| crystal | symmetry | case | experimental value | functional | remark | result |
|---|---|---|---|---|---|---|
| rhombohedral SnC3Si | R3m, no. 160 | - | - | DFT-LDA | - | hole effective mass mh* harmonically averaged over directions 0.392 m₀ |
| hcp Co | P63/mmc, no. 194 | -2% equibiaxial strain in (0001) | unstrained Co (P63/mmc): volume = 11.07 Å³/atom (diffraction) | MACE-MPA-0 (machine-learned potential) | - | V/N 11 A^3/atom |
| β-Si3N4 | P63/m | +2% uniaxial strain along [11-20] | unstrained Si3N4 (amorphous): band gap = 5.0 eV (stoichiometric) | GFN1-xTB (tight binding) | - | computed bandgap 4.7 eV |
| Pt4S7Te | R3m | - | - | MACE-MPA-0 (machine-learned potential) | - | V/N 22 A^3/atom |
| rhombohedral Pb3Ge3WO12 | R3, no. 146 | -2% equibiaxial strain in (0001) | - | GGA-PBEsol | - | strain perpendicular to the (0001) plane 1.621 % |
| hexagonal MoSSe | P63mc, no. 186 | +2.25% equibiaxial strain in (0001) | - | PBE+D3(BJ) | - | V/N 19 A^3/atom |
| TiAl2 | Cmmm | +2.25% uniaxial strain along [001] | - | GGA-PBE | - | lowest zone-center optical phonon frequency (negative if imaginary) 218.4 1/cm |
| LiCoF4 | P21/c | +2% uniaxial strain along [100] | - | GGA-PBE | not the ground state | distance from lithium to the furthest atom in its first coordination sphere 2.107 angstrom; avg. transverse strain εT -0.554 % |